Computed values

When Cd2 K1 Mg2 Sb3 in R-3m, No. 166 is calculated with HSE, the average volume per atom is 30.9 Å^3/atom.
When kesterite-type CZGSe is calculated with PET-OMat-S (machine-learned potential) (remark: without LO-TO splitting), the top zone-centre optical mode is 242 1/cm.
When Ca1 Ge1 P1 Ru2 in I4mm, No. 107 is calculated with HSE, the lowest zone-centre optic mode frequency (negative when imaginary) is 162.1 1/cm.
When ZnAs (Pbca) at ambient pressure is measured, the volume is 19.46 Å³/atom (100 K, diffraction). When ZnAs in Pbca (at 12 GPa) is calculated with GGA-PBEsol, the average volume per atom is 16.8 Å^3/atom.
We ran HSE on Li4HCl2Br in P2/m and found that its calculated min. direct gap is 5.096 eV.
We ran PET-MAD-S 1.6 (machine-learned potential) on Ge2 Hf2 Nb1 Ta1 in P-4m2, No. 115 and found that its average volume per atom is 18.3 Å^3/atom.
When B5 In1 P3 Sb3 in P3m1, No. 156 is calculated with MS1, the density of electronic states g(E) within roughly 0.4 eV on either side of the Fermi level is 0.138 states/eV per atom.
We ran HISS on Cu2 Mg1 Se1 Si1 Te3 in Cm, No. 8 (+1.5% biaxial strain in the (001) plane) and found that its calculated min. direct gap is 2.049 eV, its energy difference ΔE with respect to the unstrained lattice is 2.490 meV atom⁻¹ and its avg. in-plane stress (+ = tension) is 0.998 GPa.